First-principles data

When CuSnSb2 (I-42d) (+1.5% biaxial strain in the (001) plane) is calculated with TASK, the average DOS within approximately ±0.2 eV of the Fermi level is 0.479 states/eV per atom.
We ran DFT-LDA on Sc2Rh4ZnSn intermetallic (R-3m, No. 166) and found that its average DOS within approximately ±0.2 eV of the Fermi level is 0.213 states/eV per atom.
We ran LAK on Cd5S2SeTe2 (I4mm, No. 107) and found that its average DOS within approximately ±0.2 eV of the Fermi level is 0.134 states/eV per atom.
We ran DFT (PBEsol) on the titanium tantalum chromium nitride TiTa2CrN4 (R3m, No. 160) and found that its average DOS within approximately ±0.2 eV of the Fermi level is 0.444 states/eV per atom, its spin polarization P close to the Fermi level is 0.21 % and its largest local magnetic moment (spin contribution) is 1.860 Bohr magnetons.
We ran HSE06 hybrid DFT on MAX-phase GaV2C ((0001) plane strained biaxially by -1%) and found that its average DOS within approximately ±0.2 eV of the Fermi level is 0.416 states/eV per atom, its elastic strain energy is 2.988 meV/atom and its mean in-plane stress σ∥ (positive = tensile) is -3.891 GPa.
When unstrained FeAl (Pm-3m) is measured, the ordered moment is 0 μB (for Fe). When CsCl-type iron monoaluminide ([001]–[110] shear strain: +1.5%) is calculated with r2SCAN+SOC, the average DOS within approximately ±0.2 eV of the Fermi level is 1.050 states/eV per atom, the largest local magnetic moment (spin contribution) is 0.888 Bohr magnetons and the maximum absolute local orbital moment is 0.046 Bohr magnetons.
When SbGa2NAs2 (Imm2) is calculated with GAM, the average DOS within approximately ±0.2 eV of the Fermi level is 0.363 states/eV per atom.
We ran LDA (VWN) on C11b molybdenum digermanide and found that its average DOS within approximately ±0.2 eV of the Fermi level is 0.249 states/eV per atom and its mean Fermi speed is 3.870 10⁵ m/s.
When Y2FeNiGe4 (Amm2) is calculated with DFT (PBEsol), the average DOS within approximately ±0.2 eV of the Fermi level is 0.634 states/eV per atom, the G_VRH is 36.56 GPa, the VRH-averaged elastic modulus E is 98.95 GPa, the νH is 0.353, the polycrystalline P-wave velocity is 4.809 km s⁻¹ and the polycrystalline transverse sound velocity is 2.289 km s⁻¹.
When Ru2La2MgLiSi4 (C222, No. 21) ((001) plane strained biaxially by +1.5%) is calculated with r2SCAN meta-GGA, the average DOS within approximately ±0.2 eV of the Fermi level is 0.715 states/eV per atom, the elastic strain energy is 4.535 meV/atom and the mean in-plane stress σ∥ (positive = tensile) is 2.576 GPa.
When NiAs-type molybdenum mononitride ([11-20]–[1-100] shear strain: +5.4%) is calculated with DFT-LDA, the average DOS within approximately ±0.2 eV of the Fermi level is 0.468 states/eV per atom, the mean Fermi speed is 6.896 10⁵ m/s, the elastic strain energy is 17.50 meV/atom and the shear stress is 10.91 GPa.
We ran DFT-LDA on Ba2CaRuO6 (I4/m) (remark: not the ground state) and found that its average DOS within approximately ±0.2 eV of the Fermi level is 0.602 states/eV per atom, its spin polarization P close to the Fermi level is 55.82 % and its largest local magnetic moment (spin contribution) is 0.924 Bohr magnetons.
When the yttrium cobalt copper sulfide Y4CoCuS2 (Amm2, No. 38) is calculated with DFT (PBEsol), the average DOS within approximately ±0.2 eV of the Fermi level is 0.620 states/eV per atom.
When Ag2CuAl3 intermetallic (P4/mmm, No. 123) (at the lattice parameters of Rh2CuAl3) is calculated with optB88-vdW, the average DOS within approximately ±0.2 eV of the Fermi level is 0.298 states/eV per atom.
When CmO2 (Fm-3m, No. 225) is calculated with PBEsol+SOC (remark: doubtful), the average DOS within approximately ±0.2 eV of the Fermi level is 0.605 states/eV per atom.
We ran r2SCAN meta-GGA on Fe2CoNi3 intermetallic (P2/m, No. 10) and found that its average DOS within approximately ±0.2 eV of the Fermi level is 0.555 states/eV per atom, its spin polarization P close to the Fermi level is -51.80 % and its largest local magnetic moment (spin contribution) is 3.020 Bohr magnetons.